Simulation summary

compound; symmetry; system; method; calculated E_gap [eV]; expt.
Sn4OF6; P212121; (010) surface, 10.7 Å film; HISS+SOC; 4.57; -
AgBi2SbTe4; No. 139; -; DFT-HSE06; 0.00; -
Ag2CdSnS2Se2; P1; -; DFT-HSE06; 0.93; -
PdTl2Br5Cl; I4mm; -; TASK; 1.09; -
ordered Ga0.4Al0.6N(100) slab; No. 12; 9.8 Å film; DFT-r2SCAN; 2.26; Ga0.4Al0.6N (alloy, wurtzite, P63mc): band gap 4.72 eV (film, 295 K, optical transmission)
CaAuSb; P63mc; (10-10) surface, 4.0 Å film; DFT-r2SCAN; 0.23; -
Fr4HgAsP; No. 11; -; B3LYP; 1.14; -
Pd2CuIn4; No. 166; -; vdW-DF3-opt2; 0.00; -